Simulation summary

When HfTiPt2W2 (space group Imm2, no. 44) is calculated with HSE06, the Debye temperature derived from elastic moduli is 296.6 K.
We ran PET-OMat-S (machine-learned potential) on Ru3NiSi2 (space group P-4m2, no. 115) (remark: without LO-TO splitting) and found that its ω_max(Γ) is 407 cm-1.
We ran HSE06 on FrAuS (space group Cmcm, no. 63) and found that its calculated minimum direct band gap is 2.283 eV.
We ran LDA on NaHgSb (space group P4/nmm, no. 129) and found that its electronic DOS in a window of about ±0.2 eV centered on the Fermi energy is 0.269 states/eV per atom.
In experiments on Al2S3 (α, P61) at ambient pressure, the band gap is 4.1 eV (300 K). We ran optB88-vdW on aluminium sulphide (Al2S3) (space group R-3c, no. 167) (at 4 GPa) and found that its calculated band-gap energy is 2.5 eV.
When AlB2N3 (space group Imm2, no. 44) (-1.5% uniaxial strain along [010], other dimensions held) is calculated with LAK, the strain-induced change in total energy is 4.081 meV per atom and the applied uniaxial stress (σ > 0 for tension) is -10.96 GPa.
We ran PBEsol on Co2RhNi3Mg6 (space group Immm, no. 71) (-1% biaxial strain in the (001) plane) and found that its electronic DOS in a window of about ±0.4 eV centered on the Fermi energy is 0.891 states/eV per atom, its strain-induced change in total energy is 1.985 meV per atom and its mean in-plane stress (negative in compression) is -2.392 GPa.
We ran HSEsol on LiZrSe2 (space group P-3m1, no. 164) (+1.5% uniaxial strain along [0001]) and found that its average volume per atom is 20 A^3/atom.
When Zr3S2Se4 (space group P-3m1, no. 164) (+2% biaxial strain in the (0001) plane, other dimensions held) is calculated with r2SCAN+D3(BJ), the average distance from each atom to its closest neighbor is 2.665 Å, the shortest S–neighbor distance in the first coordination shell is 2.598 Å and the distance from S to its farthest first-shell neighbor is 2.598 Å.
When MgCa2F6 (space group P-31m, no. 162) (+1.5% uniaxial strain along [0001]) is calculated with HLE17, the calculated band-gap energy is 8.8 eV.
As measured, unstrained BN (3-layer polytype, R3m) has an optical gap of 5.95 eV (8 K, micro-photoluminescence). We ran LDA on r-boron nitride (+2% uniaxial strain along [11-20]) and found that its calculated band-gap energy is 3.8 eV.
When NiZnGa (space group Imma, no. 74) is calculated with LDA (remark: doubtful: it includes the strain energy of another functional's geometry), the formation energy is -0.3 eV per atom.
When Sr2AsCl (space group R-3m, no. 166) is calculated with AM05, the elastic constant C13 is 20.80 GPa, the elastic constant C33 is 41.30 GPa, the elastic constant C44 is 20.56 GPa, the Poisson's ratio νH in the Hill approximation is 0.246, the polycrystalline longitudinal elastic wave velocity vl is 3.898 km/s and the S-wave velocity of the polycrystalline material is 2.262 km/s.
When CaF2-type cobalt disilicide is calculated with HSE06, the wavenumber of the lowest-lying optical phonon at the Brillouin zone centre (negative if imaginary) is 340.7 cm-1.
When Cd4Zn4S5Se3 (space group R3m, no. 160) is calculated with r²SCAN, the formation energy is -0.8 eV per atom.
When PtCoO2 (space group R-3m, no. 166) (+3% biaxial strain in the (10-10) plane) is calculated with optB88-vdW, the average Fermi velocity is 4.069 10⁵ m/s, the strain-induced change in total energy is 28.41 meV per atom and the mean in-plane stress (negative in compression) is 13.46 GPa.